DFT results

Compound	Symmetry	Case	Method	Remark	Result	expt.
wurtz-kesterite ZnAg2SiS4	-	+1.5% [001] uniaxial strain	PBEsol	-	harmonic average of the effective mass of holes over crystal directions 0.807 m_0; E_strain 0.782 meV per atom; uniaxial stress (tension positive) 0.881 GPa	-
ordered SnS0.2Te0.8	R-3m	-1% isotropic strain within the (10-10) plane	PBEsol	-	calculated energy gap 0.0 eV	-
C3BrN	P21/m	3 GPa	GLLB-SC	-	electron effective mass 0.95 m_0	-
Al4PtNiCo4Ir2Ti4	I-42m	+1% [001] uniaxial strain	PBEsol	-	net magnetization 0.2 μB per atom	-
cadmium metatantalate	C2/m	-	DD-r2SCANH	-	calculated energy gap 6.3 eV	-
RhCaSe3	Cmcm	-	PBEsol	-	V/N 20 A^3/atom	-
RhC6N6H3	P-31m	lattice fixed to that of CoC6N6H3	DD-RSH-CAM	-	calculated energy gap 9.8 eV	-
HgZn3S3Se	Amm2	-	HSE12s	-	calculated E_g (direct) 2.209 eV; harmonic average of the effective mass of holes over crystal directions 0.370 m_0	-
Ba2Ca2PBiS	I4mm	-	HSE06	-	calculated E_g (direct) 0.972 eV; harmonic average of the effective mass of holes over crystal directions 0.299 m_0	-
V4WIn3	P4/mmm	-	r2SCAN	doubtful	calculated energy gap 0.0 eV	-
TaNb2W4Mo	R-3m	-	PBEsol	-	V/N 16 A^3/atom	-
B2 RuHf	-	+3% [111] uniaxial strain	r2SCAN	-	lowest optical phonon frequency at Γ (imaginary shown as negative) 155.3 cm⁻¹	-
Mn2BaNP	Cmcm	10 GPa	PBEsol	not the ground state	V/N 14 A^3/atom	-
MgHg3Se2Te2	P3m1	-	PET-OMat-S (machine-learned potential)	-	lowest optical phonon frequency at Γ (imaginary shown as negative) 19.04 cm⁻¹	-
BiAgSiSe4	I-4	lattice fixed to that of AgInSiSe4	PBE0	-	calculated E_g (direct) 2.553 eV	-
BiSnTl	I4mm	-	PBEsol+D3	doubtful: it relaxed to a cell whose proportions differ from the given one's by over 8%	V/N 28 A^3/atom	-
LaAgBiF	P4/nmm	-	v2-sregTM	-	density of electronic states g(E) within roughly 0.2 eV on either side of the Fermi level 0.032 states/eV per atom	-
Al2NiPt	Pm-3m	-	PET-OMat-S (machine-learned potential)	-	E_f -0.8 eV/atom	-
Ti2FePdAs2	I-42d	at 2.5 GPa	DD-r2SCANH	-	calculated energy gap 1.2 eV	-
γ-magnesium hydride	Pbcn	-1.6% [010] uniaxial strain	r2SCAN+D4	-	calculated energy gap 4.2 eV	-
C4H12CdI2N4Se4	Fdd2	-	r2SCAN+D3(BJ)	-	electron effective mass 6.67 m_0	-
MoTaN	P4/nmm	-1% [001] uniaxial strain	r2SCAN	-	V/N 12 A^3/atom	unstrained MoTaN (P4/nmm): volume = 12.34 Å³/atom (diffraction)
copper	-	-	GFN1-xTB (tight binding)	-	V/N 14 A^3/atom	volume = 11.83 Å³/atom (diffraction)
Mn3NbTe4	P-43m	-	PET-OMat-S (machine-learned potential)	-	V/N 29 A^3/atom	-
URh2Pb2	I4/mmm	-	PBEsol	-	E_f 0.3 eV/atom	-
Al2Cu2PtIrHf2	Fmm2	-	PBEsol	-	E_f -0.6 eV/atom	-
Sn2MoO6	P42/mnm	-	LDA	doubtful: it includes the strain energy of another functional's geometry	E_f -2.0 eV/atom	-
ordered RuAs1.5P0.5	Pm	(001) biaxial strain, ε_∥ = +2.4%, ε_⊥ = 0	LDA	-	calculated energy gap 0.3 eV	-
V2TeSe6	P-31m	-	r2SCAN+D3(BJ)	-	net magnetization 0.2 μB per atom	-
ZrHf3Sb2As2	P-3m1	-	r2SCAN	doubtful: the average over energy may be far from the value at the Fermi level itself, and can even change the other way	density of electronic states g(E) within roughly 0.4 eV on either side of the Fermi level 0.272 states/eV per atom	-
Mn2Cl2BrI	R3m	+0.5% [0001] uniaxial strain	r2SCAN+rVV10	-	mean strain normal to the load axis -0.060 %	-
Cr3V5	P4/mmm	-	r2SCAN	-	a-axis lattice constant 2.911 Å; unit cell dimension c 11.73 Å; crystallographic density D_x 6.860 g/cm³; average nearest-neighbor distance 2.492 Å; smallest first-neighbour distance of vanadium 2.480 Å; d_max from V to its first coordination shell 3.017 Å	-